[GFN1-xTB (tight binding)] trigonal GeSi2 (P-3m1), +2% (0001) biaxial strain: calculated band gap = 0.44 eV
[PBEsol+D3(BJ)] Zn4SeS3 (P-43m): calculated band gap = 1.81 eV
[HSE06@PBE] monoclinic ordered In0.5GaAl0.5O3 (Cm): calculated band gap = 4.08 eV
[PBE0@PBE] beta-tridymite SiO2, uniaxial strain ∥ [11-20]: -1.2%: calculated band gap = 7.95 eV; vs measured: unstrained SiO2 (quartz, P3121): band gap 9.0 eV (approximate)
[r²SCAN] tetragonal ordered In0.5Ga0.5N (P-4m2): calculated band gap = 0.70 eV; vs measured: In0.5Ga0.5N (alloy, wurtzite, P63mc): band gap 1.75 eV (film, 295 K, optical absorption)
[PBEsol] orthorhombic ordered NiGe0.5Si0.5 (Pmc21), ε_biax = +3% in the (001) plane, all other strains zero: calculated band gap = 0.00 eV
[HSE06] orthorhombic ScTaO4 (Cmmm): calculated band gap = 4.12 eV
[LDA] beta-Si3N4, +1.6% (11-20) biaxial strain: calculated band gap = 3.83 eV; vs measured: unstrained Si3N4 (amorphous): band gap 5.0 eV (298 K)